DFT results

[MACE-MPA-0 (machine-learned potential)] Co4IrSi10 (C2/m): volume = 13 Å^3/atom
[DFT (r2SCAN)] W3MoO12 (Pmm2): volume = 14 Å^3/atom
[DFT (r2SCAN)] Sc5In2N7 (C2/m), C2/m order with 38% unlike pairs: volume = 12 Å^3/atom
[PET-MAD-S 1.6 (machine-learned potential)] ZnSO4 (Pnma): volume = 11 Å^3/atom [expt.: volume = 11.48 Å³/atom (diffraction)]